## Ni5AuZn6 (Pmmm, No. 47), +3% biaxial strain in the (100) plane
DFT (LDA) results
computed band gap: 0.00 eV

## HfSn3S8 (I-42m, No. 121)
DFT-r2SCAN results
computed band gap: 0.00 eV

## LuPdZnAl (F-43m, No. 216)
PW91 results
computed band gap: 0.00 eV

## ScGe2NbO6 (Amm2), -3% biaxial strain in the (001) plane
DFT-HSE06 results
computed band gap: 3.96 eV

## GeSiN2O (P2_1, No. 4), +1.5% biaxial strain in the (100) plane
HSE06@PBE results
computed band gap: 4.94 eV

## GeSiO4 (Cmmm, No. 65), -2% biaxial strain in the (001) plane
SCAN results
computed band gap: 3.88 eV

## Sr2TiSnO6 (P4/mmm, No. 123)
PBE0 results
computed band gap: 4.08 eV

## WMoSe4 (P-6m2)
DFT (LDA) results
computed band gap: 0.76 eV
expt.: Mo0.5W0.5Se2 (monolayer, P63/mmc): optical gap 1.63 eV (monolayer, 12 K, photoluminescence)

## Nb2S3Se (P-3m1), P-3m1 order with 5% unlike pairs
PBE+D3(BJ) results
computed band gap: 0.00 eV

## c-Si
DFT-HSE06 results
computed band gap: 1.16 eV
expt.: band gap 1.11 eV (298 K)

## Ge4SSe3 (Pm, No. 6)
GLLB-SC results
computed band gap: 1.44 eV
expt.: GeS0.25Se0.75 (alloy, Pnma): band gap 1.27 eV (nanostructure, diffuse reflectance)

## Zn2PBr, sheet, +1.5% uniaxial strain along a shortest lattice vector, other dimensions held
PBEsol+D3 results
computed band gap: 0.52 eV

## CuGaBTe4 (I-4, No. 82)
r²SCAN+D3(BJ) results
computed band gap: 0.00 eV

## wurtzite InN, -1% uniaxial strain along [0001]
HSEsol results
computed band gap: 0.73 eV
expt.: unstrained InN (P63mc): band gap 0.7 eV (photoluminescence)

## wurtzite AlSb (P6_3mc, No. 186), at 0.5 GPa
HSE06+D3(BJ) results
computed band gap: 1.64 eV
expt.: AlSb (zincblende, F-43m) at ambient pressure: band gap 1.62 eV

## zinc-blende BP
DFT-PBEsol results
computed band gap: 1.12 eV
expt.: band gap 2.0 eV (298 K)

## WMoS3O (Imm2, No. 44)
DFT-r2SCAN results
computed band gap: 0.00 eV

## HfZr3O8 (P-4m2), -0.8% uniaxial strain along [001]
GW (G0W0@PBE) results
computed band gap: 5.59 eV

## LiAuO2 (C2/c, No. 15)
HSE06@PBE results
computed band gap: 2.94 eV

## InGa2AlO6 (R3, No. 146), -4.5% biaxial strain in the (0001) plane
HSE06@PBE results
computed band gap: 4.67 eV

## AlBAs2 (P-6m2, No. 187)
DFT (LDA) results
computed band gap: 0.00 eV

## AuCuSn2 (Pnnm), +1% uniaxial strain along [010]
RPBE results
computed band gap: 0.00 eV

## V2InO4 (Fd-3m)
PBE+rVV10L+U results
remark: not the ground state
computed band gap: 0.00 eV

## Cd2Hg2SeTe3 (Cm, No. 8), +2.25% shear strain between [100] and [010]
DFT-PBE results
computed band gap: 0.00 eV

## RhIr5Al6 (P4/mmm), on the lattice of RhCo5Al6
DFT-r2SCAN results
computed band gap: 0.00 eV

## LiNbO3 (R3m, No. 160)
DFT-r2SCAN results
computed band gap: 3.16 eV
expt.: LiNbO3 (R3c): optical gap 3.83 eV (optical absorption)

## Na2LiS3 (Amm2, No. 38)
DFT-PBE results
computed band gap: 0.54 eV

## Na2Sb4O11 (R-3c, No. 167), +2% biaxial strain in the (10-10) plane
DFT-HSE06 results
computed band gap: 2.44 eV

## AuCuSc2O4 (P-6m2, No. 187), at 9 GPa
DFT-PBE results
computed band gap: 1.93 eV

## KNaTa2O6 (P4/mmm, No. 123), -1.2% biaxial strain in the (110) plane
PBE0@PBE results
computed band gap: 4.62 eV

## CsHgF3 (Pm-3m, No. 221), on the lattice of CsPbF3
HSE06+D3(BJ) results
computed band gap: 2.34 eV

## CuScF2Br2 (P4mm)
DFT (LDA) results
computed band gap: 0.00 eV